Computed values

- LiBiO$_2$ (space group P4/nmm): hybrid DFT (HSE06) computed min. direct gap 1.68 eV
- Sr2CuO2Br2 (space group I4/mmm): hybrid DFT (HSE06) computed E$_{gap}$ 2.69 eV
- Cd (space group P-3m1): DFT (r2SCAN) ΔE$_f$ 0.01 eV atom⁻¹ [experiment: Cd (α): formation enthalpy -0.14 kcal/mol, or -0.00607 eV/atom]
- La3Ge3Br2 (space group C2/m): DFT (PBE) atomic volume 27.9 A^3/atom [experiment: volume 27.17 Å³/atom (diffraction)]
- Rb2CrCl4 (space group I4/mmm): r²SCAN+U+rVV10 density ρ 3.07 g/cm3, ΔE vs. competing phases 12 meV/atom, density of states at the Fermi energy 0.11 per eV per atom [experiment: Rb2CrCl4 (phase not stated): density 2.91 g/cm³]
- α-quartz BeF$_2$ (space group P3$_1$21): DFT (PBE) density ρ 2.17 g/cm3, E$_{coh}$ 5.27 eV atom⁻¹ [experiment: BeF2 (amorphous): density 1.986 g/cm³ (298 K); BeF2 (phase not stated): cohesive energy 5.187 eV per atom]
- FeGaAl (space group Fdd2): DFT (r2SCAN) magnetization M 0.00 μB per atom
- SrAg$_4$In (space group P$\bar{6}$2m), NSP calculation: DFT (r2SCAN) density ρ 7.74 g/cm3, E$_{coh}$ 2.82 eV atom⁻¹, density of states at the Fermi energy 0.42 per eV per atom
- ScPd2Cd (space group Fm-3m): DFT (r2SCAN) ΔE$_f$ -0.75 eV atom⁻¹
- CsMn2P2 (space group I4/mmm): r²SCAN+rVV10 magnetization M 0.00 μB per atom
- Ba$_3$HgTa$_2$O$_9$ (space group P$\bar{3}$m1): r²SCANh atomic volume 14.8 A^3/atom
- LiTaOF4 (space group P4/n): r²SCAN+rVV10 bulk modulus K 36 GPa
- CaC$_2$ (space group P3$_1$21): DFT (r2SCAN) atomic volume 16.1 A^3/atom [experiment: CaC2 (P-1): volume 16.32 Å³/atom (diffraction)]
- Ba$_2$CrOsO$_6$ (space group Fm$\bar{3}$m): r²SCAN+U maximum atomic magnetic moment μ$_{max}$ 2.34 μ_B, volume magnetization μ$_{0M}$ 0.00 T, energy of the lowest non-ferromagnetic order relative to the ferromagnetic state -246.2 meV per magnetic atom
- K$_2$Ru$_3$BeP$_4$ (space group C222): r²SCAN+rVV10 density ρ 4.39 g/cm3, ΔE vs. competing phases 89 meV/atom, E$_{coh}$ 4.57 eV atom⁻¹, density of states at the Fermi energy 0.43 per eV per atom
- Li4NiFe3O8 (space group C2): DFT (r2SCAN) ΔE$_f$ -1.80 eV atom⁻¹